Computed values

Crystal & Space group & System & Method & Remark & Result & observed \\
\hline
TiGeSb & P4/nmm & neutral Ge interstitial, 24-atom cell, from the pure elements & SevenNet-l3i5 (machine-learned potential) & - & formation enthalpy 2.9 eV & - \\
wurtzite GaP & P6$_{3}$mc & (11$\bar{2}$0) surface, 7.8 Å film & PBE & - & electron affinity 3.8 eV & GaP (cubic, F-43m): electron affinity = 4 eV \\
Zr3Cu2Au2Pb2 & Amm2 & - & SCAN & doubtful: it includes the strain energy of another functional's geometry & E$_{form}$ -0.3 eV/atom & - \\
InZr$_{2}$C MAX phase & - & - & LDA & - & DOS near E$_{F}$ (about ±0.2 eV) 0.290 states/eV per atom & - \\
Ta$_{3}$NbO$_{8}$ & P2/m & - & r2SCAN & - & DOS near E$_{F}$ (about ±0.4 eV) 0.389 states/eV per atom & - \\
PtPdSbI & P3m1 & (11$\bar{2}$0) surface, 4.2 Å film & PBE & - & DOS near E$_{F}$ (about ±0.2 eV) 0.644 states/eV per atom & - \\
BN & Fmm2 & neutral H interstitial, 24-atom cell, N-rich & LDA & doubtful: it includes the strain energy of another functional's geometry & formation enthalpy 2.7 eV & - \\
MnLiAs & P4/nmm & - & RPBE & - & DOS near E$_{F}$ (about ±0.4 eV) 0.465 states/eV per atom; spin polarization near E$_{F}$ -0.28 %; highest spin magnetic moment among all atomic sites 1.848 μ_B & MnLiAs (tetragonal, antiferromagnetic, P4/nmm): ordered moment = 3.72 μB (for Mn, 1.6 K, neutron powder diffraction) \\